compound & space group & system & functional & remark & result & expt. \\
\hline
Hf2VTiSi4 & Pm & - & GGA-PBEsol & - & N(E) within ~0.2 eV of E_F 0.486 states/eV per atom & - \\
Tl-2201 (Tl2Ba2CuO6) & No. 139 & ε_[001] = -1.5%, uniaxial & GGA-PBEsol & - & average volume per atom 15.6 Å3/atom & unstrained Tl2Ba2CuO6 (Cmce): volume 15.87 Å³/atom (diffraction) \\
CdSiCS & No. 156 & uniaxially strained by -1.5% along [0001], zero transverse strain & r²SCAN & - & reciprocal of the direction-averaged inverse hole effective mass 0.511 m_0 & - \\
Ta-Ni-Al compound TaNi6Al & No. 194 & - & GGA-PBE & - & largest single-site spin moment (m_max) 0.000 Bohr magnetons & - \\
Pt-Fe compound PtFe & No. 141 & - & LDA & - & N(E) within ~0.2 eV of E_F 0.916 states/eV per atom; mean carrier speed at the Fermi energy 2.992 10⁵ m/s; spin polarisation of the electronic states near the Fermi level -53.20 %; largest single-site spin moment (m_max) 2.830 Bohr magnetons & PtFe (CuAuI type, P4/mmm): ordered moment 2.8 μB (for Fe, 300 K, atomically ordered) \\
lithium tellurite (Li2TeO3) & No. 9 & +0.5% (100) biaxial strain & PBE0@PBE & - & calculated smallest valence-to-conduction band gap at the same k-point 4.916 eV & - \\
CsCl-type CeMg & - & - & SCAN & - & net magnetic moment μ 0.76 μ_B/atom & - \\
TiV2NbO8 (titanium vanadium niobium oxide) & No. 65 & ε_[100] = -0.5%, uniaxial & GGA-PBE & - & longest O bond length in the first coordination shell 2.020 Å; mean transverse normal strain 0.070 % & - \\
VSnTe4 (vanadium tin telluride) & No. 10 & with the lattice vectors of VPtTe4 & GGA-PBE & doubtful: the run may have ended in a false, metastable or unconverged electronic or spin state & N(E) within ~0.2 eV of E_F 0.703 states/eV per atom; largest single-site spin moment (m_max) 0.000 Bohr magnetons & - \\
Co-Ir-Cu-Al compound CoIrCuAl & No. 119 & - & WC & - & N(E) within ~0.2 eV of E_F 0.972 states/eV per atom; mean carrier speed at the Fermi energy 2.541 10⁵ m/s; spin polarisation of the electronic states near the Fermi level -38.66 %; largest single-site spin moment (m_max) 1.293 Bohr magnetons & - \\
cubic Ba2BiTaO6 & Fm-3m & - & GGA-PBE & - & average volume per atom 16.3 Å3/atom & - \\
LaLuF6 (lanthanum lutetium fluoride) & No. 10 & - & GGA-PBEsol & doubtful & average volume per atom 15.6 Å3/atom & - \\
wurtzite MgTe & P63mc & -3.6% biaxial strain in the (0001) plane & GGA-PBEsol & - & average volume per atom 32.1 Å3/atom & unstrained MgTe (P63mc): volume 33.00 Å³/atom (diffraction) \\
Ti & Fm-3m & - & GFN1-xTB (tight binding) & - & ΔE (vs. P6/mmm phase) -165.6 meV atom⁻¹ & - \\
CSi5 & No. 156 & - & GFN1-xTB (tight binding) & - & C44 45.36 GPa & - \\
Sc6MgCdC2 (scandium magnesium cadmium carbide) & No. 225 & - & optB88-vdW & - & N(E) within ~0.2 eV of E_F 1.354 states/eV per atom & - \\
Cu-Au-Ag compound Cu2AuAg & No. 25 & +1% biaxial (001) strain at constant perpendicular cell length & PBE+D3 & doubtful & N(E) within ~0.2 eV of E_F 0.292 states/eV per atom & - \\
CsKPtF6 (cesium potassium platinum fluoride) & No. 216 & - & PET-MAD-S 1.6 (machine-learned potential) & - & average volume per atom 18.4 Å3/atom & - \\
Fe-Pd-Co compound FePdCo2 & No. 139 & -1.2% (001) biaxial strain & GGA-PBEsol & - & net magnetic moment μ 1.63 μ_B/atom & - \\
Ga8Te3Se3S2 & Pm & - & PBE+D3(BJ) & - & shortest bond length from Se to its first coordination sphere 2.469 Å; longest Se bond length in the first coordination shell 2.527 Å & - \\
Hf2GeTiO8 & No. 25 & - & SevenNet-l3i5 (machine-learned potential) & - & average volume per atom 10.9 Å3/atom & - \\
GaAlO3 (gallium aluminum oxide) & No. 155 & - & GGA-PBE & - & length of lattice vector a 4.941 Å; c-axis length 13.37 Å; density ρ 5.101 g/cc; mean NN distance 1.914 Å; shortest bond length from Al to its first coordination sphere 1.888 Å; longest Al bond length in the first coordination shell 2.000 Å & - \\
quartz-type aluminum arsenate & - & - & r²SCAN & - & density ρ 3.335 g/cc; mean NN distance 1.693 Å; length of lattice vector a 5.036 Å; c-axis length 11.28 Å; mean distance between the arsenic site and the 4 closest atoms 1.683 Å & density 3.32 g/cm³ (alarsite), a = 5.06 Å \\
ordered Ga0.5Al0.5N & No. 156 & ordered P3m1 structure with 38% unlike-atom pairs & LDA & doubtful: it includes the strain energy of another functional's geometry & relative energy vs. the P3m1 ordering with 25% heteroatomic pairs 0.095 meV atom⁻¹ & - \\
CuTiO2 (copper titanium oxide) & No. 166 & - & GGA-PBEsol & - & N(E) within ~0.2 eV of E_F 0.561 states/eV per atom; mean carrier speed at the Fermi energy 3.043 10⁵ m/s & - \\
MgCdSSe & No. 25 & - & r²SCAN & - & calculated smallest valence-to-conduction band gap at the same k-point 2.170 eV & - \\
ordered Ge0.75Si1.25C & No. 6 & under 10 GPa & GGA-PBE & - & calculated energy gap 0.00 eV & - \\
CdMg5Te6 (cadmium magnesium telluride) & No. 5 & ε_[010] = +2%, uniaxial & optB88-vdW & - & reciprocal of the direction-averaged inverse hole effective mass 0.440 m_0 & - \\
Rh-Co compound RhCo & No. 166 & ε_[11-20] = +1%, uniaxial & GGA-PBE & - & average volume per atom 13.0 Å3/atom & - \\
ordered Ti0.5Zr0.5S2 & No. 164 & +2.4% (0001) biaxial strain & r2SCAN+D3(BJ) & - & average volume per atom 21.7 Å3/atom & - \\
zinc metastannate (ZnSnO3) & No. 13 & -3% (001) biaxial strain & GGA-PBE & - & length of lattice vector a 7.734 Å; b 5.139 Å; c-axis length 5.645 Å; density ρ 6.872 g/cc; mean NN distance 2.019 Å; shortest bond length from Zn to its first coordination sphere 2.000 Å & - \\
Sr2NbSnO6 & P4/mmm & - & optB88-vdW & - & average volume per atom 14.0 Å3/atom & - \\